DFT results

Ca2YBiO6 (R3); DFT-r2SCAN; rms vibrational amplitude of calcium in the c direction at 298 K: 0.088 Å; u_rms of Ca perpendicular to c at 298 K: 0.078 Å; rms vibrational amplitude of yttrium in the c direction at 298 K: 0.068 Å; u_rms of Y perpendicular to c at 298 K: 0.065 Å; rms vibrational amplitude of bismuth in the c direction at 298 K: 0.061 Å; u_rms of Bi perpendicular to c at 298 K: 0.057 Å
bromargyrite (silver bromide); DFT-r2SCAN; high-frequency edge of the phonon DOS: 130 cm-1; highest zone-center longitudinal optical phonon frequency: 127 cm-1; arithmetic mean of the phonon frequencies: 75 cm-1; first-moment Debye temperature: 144 K; widest phononic band gap: 0 cm-1; energy of zero-point lattice vibrations: 13.9 meV atom⁻¹; vs experimental value: zone-centre LO phonon 139 cm⁻¹, Debye temperature 140 K (calorimetric)
orthorhombic AgScSnS4 (Imma), hole transport; HSE06 + SOC; maximum power factor per unit relaxation time (PF/τ) at 300 K: 13 ×10¹⁰ W/(m K² s); maximum power factor per unit relaxation time (PF/τ) at 600 K: 36 ×10¹⁰ W/(m K² s); maximum power factor per unit relaxation time (PF/τ) at 900 K: 52 ×10¹⁰ W/(m K² s)
zinc-blende GaN (F-43m); DFT-r2SCAN; maximum TSM electromechanical coupling k²: 0.9 %; max. e31,f (clamped film): 0.36 C/m2; maximum harvesting FOM (e31,f)²/(ε_0ε_r): 1.4 GPa
trigonal WMo2Se2S4 (P3m1); r²SCAN+rVV10 and r²SCAN; frequency of the most intense IR-active phonon: 377 cm-1; absolute infrared intensity of the most intense band: 37.0 km/mol; total IR intensity: 112 km/mol; maximum polar-mode LO frequency ωLO: 466 cm-1
tetragonal Sr3Ga2O6 (I4/mmm); DFT-r2SCAN; one-dimensional rms displacement of Sr atoms at 298 K: 0.076 Å; one-dimensional rms displacement of Ga atoms at 298 K: 0.063 Å; one-dimensional rms displacement of O atoms at 298 K: 0.089 Å
tetragonal Nb5Cu4Si4 (I4/m); DFT-r2SCAN; plasma frequency: 2.5 eV; Fermi-surface rms of the electron group velocity: 0.36 ×10⁶ m/s; logarithmic average phonon frequency ω_log: 23 meV; coupling-weighted RMS phonon energy: 28 meV; product λ⟨ω²⟩ of electron-phonon coupling strength and mean-square phonon energy: 160 meV²; energy below which phonons contribute 50% of the EPC constant λ: 22 meV
orthorhombic HfGeTe4 (Cmc21); r²SCAN+rVV10; calculated band gap: 0.49 eV; vs experimental value: optical gap 0.6 eV (assuming an indirect gap, at room temperature, from a Tauc plot of absorption)
β-KBiP2Se6; r²SCAN+rVV10; F_vib(50 K): 30 meV atom⁻¹; F_vib(100 K): 24 meV atom⁻¹; F_vib(200 K): 0.0 meV atom⁻¹; F_vib(298 K): -35 meV atom⁻¹; F_vib(600 K): -185 meV atom⁻¹; F_vib(1000 K): -442 meV atom⁻¹
half-Heusler TiRhSb (F-43m); DFT-r2SCAN; F_vib(50 K): 34 meV atom⁻¹; F_vib(100 K): 31 meV atom⁻¹; F_vib(200 K): 15 meV atom⁻¹; F_vib(298 K): -11 meV atom⁻¹; F_vib(600 K): -135 meV atom⁻¹; F_vib(1000 K): -359 meV atom⁻¹
Ag2ZrTeO6 (R-3), holes; HSE06 + SOC; Seebeck coefficient at 600 K and a carrier concentration of 1e+18 cm⁻³: 826 μV K⁻¹; Seebeck coefficient at 600 K and a carrier concentration of 1e+19 cm⁻³: 628 μV K⁻¹; Seebeck coefficient at 600 K and a carrier concentration of 1e+20 cm⁻³: 430 μV K⁻¹; Seebeck coefficient at 600 K and a carrier concentration of 1e+21 cm⁻³: 236 μV K⁻¹
orthorhombic K2ZnGe2O6 (C2221); DFT-r2SCAN; average phonon frequency of the K atoms: 114 cm-1; average phonon frequency of the Zn atoms: 187 cm-1; average phonon frequency of the Ge atoms: 294 cm-1; average phonon frequency of the O atoms: 445 cm-1
orthorhombic Dy2B4C (Immm); r²SCAN + SOC (remark: The undoped crystal's own electrons and holes change the coefficient by 10 μV/K or more up to 10²¹ per cm³ at 300 K, up to 10²¹ at 600 K and up to 10²¹ at 900 K, and the second set's often at heavier doping and lower temperature too. Those values, of which some even have their sign reversed, hang on the overlap, and on giving electrons and holes the same relaxation time. r2SCAN can close a real gap); intrinsic Seebeck coefficient at 300 K: -4 μV K⁻¹; intrinsic Seebeck coefficient at 600 K: -7 μV K⁻¹; intrinsic Seebeck coefficient at 900 K: -9 μV K⁻¹
orthorhombic Cd2ZnSe3 (Imm2); HSE06 + SOC; intrinsic a-axis conductivity normalised by the relaxation time τ at 900 K: 0.00022 ×10¹⁸ per Ω m s; σbb/τ at zero doping and T = 900 K: 0.00021 ×10¹⁸ per Ω m s; relaxation-time-normalized electrical conductivity of the undoped crystal parallel to the c axis at 900 K: 0.00021 ×10¹⁸ per Ω m s
shandite Co3In2S2; DFT-r2SCAN; arithmetic mean of the phonon frequencies: 207 cm-1; first-moment Debye temperature: 397 K; widest phononic band gap: 19 cm-1; energy of zero-point lattice vibrations: 38.5 meV atom⁻¹; specific heat capacity at constant volume cV (T = 298 K): 0.336 J/g·K
orthorhombic Pr3Zn11 (Immm); DFT-r2SCAN; phonon energy at 50% accumulation of the 77 K electrical resistivity: 9.2 meV